Calculated properties

Crystal  Symmetry  Case  Functional  Result  experimental value
MgZnO<sub>2</sub>  Cm  V<sub>Mg</sub><sup>0</sup> defect (site 3 of 4), 32 atoms/cell  DFT-PBE  average outward displacement of the defect's nearest neighbors 0.221 Å; largest host-atom relaxation distance 0.260 Å  -
WMoSe<sub>4</sub>  P-6m2  V<sub>Mo</sub><sup>0</sup> defect, 24 atoms/cell  PBE+D3(BJ)  calculated largest energy gap near the Fermi level 0.245 eV; calculated gap between the highest occupied and lowest unoccupied levels 0.000 eV  Mo0.5W0.5Se2 (monolayer, P63/mmc): optical gap 1.57 eV (monolayer, 300 K, photoluminescence)
CdZn<sub>2</sub>S<sub>3</sub>  I-4m2  (1 0 0) slab, 5.9 Å thick  DFT-PBE  E<sub>surf</sub> 0.42 J/m²  -
CuO  P42/mmc  (101) surface, 5.0 Å film  DFT-PBEsol  E<sub>vac</sub> − E<sub>F</sub> 5.59 eV  CuO (C2/c): work function 5.34 eV (photoemission)